DFT results

AlIn₃N₂PAs (space group #1); GGA-PBEsol; volume per atom 18.8 Å3/atom
cadmium beryllium sulfide Cd₆BeS₇ (space group #160); PET-MAD-S 1.6 (machine-learned potential); volume per atom 23.8 Å3/atom
LaPdZnGe2 (space group I-4m2); r²SCAN+SOC; volume per atom 19.3 Å3/atom
In₅N₂PAs₂ (space group #8); HSE03; volume per atom 21.9 Å3/atom
BeCd2O3 (space group Imm2); MACE-MPA-0 (machine-learned potential); volume per atom 12.8 Å3/atom
In₄Al₂PSb₅ (space group #156), (0001) plane strained biaxially by -3%; r²SCAN; volume per atom 30.2 Å3/atom
indium aluminum antimonide In₃AlSb₄ (space group #156); HSE; volume per atom 33.6 Å3/atom
Pb₂HgS₂Se (space group #164); r²SCAN; volume per atom 25.5 Å3/atom
tetragonal GeP; r²SCAN; volume per atom 17.8 Å3/atom; vs expt.: GeP (C2/m): volume 20.75 Å³/atom (90 K, diffraction)
barium aluminum telluride BaAl₂Te₄ (space group #66); GGA-PBEsol; volume per atom 34.1 Å3/atom; vs expt.: BaAl2Te4 (P4/nbm): volume 34.77 Å³/atom (diffraction)
Ca2CdSe3 (space group Immm); SevenNet-l3i5 (machine-learned potential); volume per atom 27.1 Å3/atom
Bi₄SOSe₂Cl₄ (space group #8), +4.5% strain applied along the [001] axis; LDA; volume per atom 25.5 Å3/atom